Calculated properties

GGA-PBE run on Bi2LuO4Cl (No. 123), under biaxial strain of -0.5% in the (001) plane finished: out-of-plane strain ε_⊥ for the (001) orientation = 0.310 %
MACE-MPA-0 (machine-learned potential) run on SnTl2Cl6 (No. 225), under biaxial strain of -2.4% in the (001) plane finished: mean atomic volume = 29.1 Å^3/atom [expt.: unstrained SnTl2Cl6 (Fm-3m): volume 27.53 Å³/atom (diffraction)]
SevenNet-0 (machine-learned potential) run on PtNi3Al4 (P4/mmm), -3% uniaxial strain along [110] finished: E_strain = 3.725 meV/atom, longitudinal stress in uniaxial tension (+) or compression (−) = -3.185 GPa
GW (G0W0@PBE) run on B1 MgO, at 9 GPa finished: calculated min. direct gap = 7.957 eV [expt.: MgO (rock salt, Fm-3m) at ambient pressure: band gap 7.83 eV]